Calculations on ZrY2SiO7 [Cm] with MACE-MPA-0 (machine-learned potential) yield a volume per atom of 15.1 Å3/atom.
With r²SCAN, we obtain for Ba2OTe [R-3m] (+1.5% biaxial strain in the (11-20) plane, other dimensions held) a theoretical band gap of 1.36 eV. Measurements on unstrained Ba2OTe (P4/nmm) find a band gap of 2.93 eV (single crystal, optical absorption edge).
With BLYP, we obtain for Mg2ZnO3 (magnesium zinc oxide) [P3m1] (ordered, space group P3m1, 17% unlike pairs) a theoretical minimum direct band gap of 2.113 eV.
With GFN1-xTB (tight binding), we obtain for ordered Sn0.5Si1.5GeC [P3m1] an average DOS within approximately ±0.2 eV of the Fermi level of 0.129 states/eV per atom, a G_H of 38.67 GPa, an isotropic Young's modulus in the Voigt–Reuss–Hill (VRH) scheme of 102.6 GPa, an elastic modulus C11 of 145.3 GPa, an elastic modulus C12 of 75.80 GPa and an elastic modulus C13 of 62.52 GPa.
Calculations on a 2D form of As (both in-plane lattice constants changed by -1%) with LDA yield a mean normal membrane stress (tension positive) of -0.986 N/m.
Calculations on Pb3CGe2 [I-4m2] with LDA yield an elastic modulus C33 of 71.48 GPa and an elastic modulus C44 of 26.72 GPa.
Calculations on Y2O2Se [P-3m1] (-2% [0001] uniaxial strain) with PBEsol yield a volume per atom of 16.6 Å3/atom.
Calculations on wurtzite HgTe [P63mc] with BLYP yield a G_H of 11.55 GPa, an isotropic Young's modulus in the Voigt–Reuss–Hill (VRH) scheme of 31.44 GPa, an elastic modulus C33 of 65.97 GPa, an elastic modulus C44 of 11.01 GPa, a polycrystalline transverse sound velocity of 1.290 km/s and a Debye temperature derived from elastic moduli of 127.2 K. When HgTe (F-43m) is measured, the shear modulus is 14.7 GPa and the Young's modulus is 39.4 GPa (290 K, Hill average from single-crystal stiffnesses). When HgTe (sphalerite, F-43m) is measured, the Debye temperature is 141 K.